Calculated properties

| Compound | Space group | System | Theory | Remark | Cell volume per atom [Å³ per atom] | lab value |
|---|---|---|---|---|---|---|
| Sc3VO6 | R3 | - | SevenNet-l3i5 (machine-learned potential) | - | 11.7 | - |
| MgHg4Zn2Te7 | Imm2 | - | DFT (PBEsol) | - | 32.4 | - |
| WAg | Pm-3m | at 12 GPa | MACE-MPA-0 (machine-learned potential) | - | 15.8 | - |
| HfMoSi2C4 | P3m1 | - | HISS | - | 12.2 | - |
| Ag2CuAl | P4/mmm | - | HISS | doubtful: it relaxed to a cell whose proportions differ from the given one's by over 8% | 15.4 | - |
| Pd3S | Cmcm | - | r2SCAN+D3(BJ) | - | 15.4 | - |
| rock-salt CaO | Fm-3m | -1.2% biaxial strain in the (110) plane | rVV10 | - | 13.8 | unstrained CaO (Fm-3m): volume 13.95 Å³/atom (298 K, diffraction) |
| Sn5SiC4 | Cm | - | CHGNet 0.3.0 (machine-learned potential) | - | 18.7 | - |